## AlCr₄Mn (P4/mmm)
r2SCAN+SOC results
magnetic anisotropy constant: 0.34 MJ/m³
magnetic anisotropy energy: 0.035 meV per magnetic atom
magnetic anisotropy field: 1.5 T
magnetic hardness parameter: 1.16
bound on the energy product: 63 kJ/m³

## Fe2RhPd3 (Cmmm)
r2SCAN+SOC results
magnetic anisotropy constant: 0.11 MJ/m³
magnetic anisotropy energy: 0.029 meV per magnetic atom
magnetic anisotropy field: 0.23 T
magnetic hardness parameter: 0.31
bound on the energy product: 178 kJ/m³

## Cr₂Rh₉Ru (P4/mmm)
r2SCAN+SOC results
magnetic anisotropy constant: -0.095 MJ/m³
magnetic anisotropy energy: -0.048 meV per magnetic atom

## Cu₃Ni₂Rh₄ (C2/m)
r2SCAN+SOC results
magnetic anisotropy constant: 0.13 MJ/m³
magnetic anisotropy energy: 0.015 meV per magnetic atom

## L10 iron palladium
r2SCAN+SOC results
magnetic anisotropy constant: 0.91 MJ/m³
magnetic anisotropy energy: 0.16 meV per magnetic atom
magnetic anisotropy field: 1.5 T
magnetic hardness parameter: 0.72
bound on the energy product: 445 kJ/m³
measured: magnetic anisotropy constant 1.8 MJ/m³

## CaMnPZn (P4/nmm)
r2SCAN+SOC results
magnetic anisotropy constant: 0.18 MJ/m³

## Co₃Hf₂Ni₄ (Fmmm)
r2SCAN+SOC results
magnetic anisotropy constant: 1.20 MJ/m³
magnetic anisotropy energy: 0.28 meV per magnetic atom

## Co₁₂P₇Sc₂ (P6̄)
r2SCAN+SOC results
magnetic anisotropy constant: 0.23 MJ/m³
magnetic anisotropy energy: 0.12 meV per magnetic atom
magnetic anisotropy field: 2.0 T
magnetic hardness parameter: 1.80
bound on the energy product: 18 kJ/m³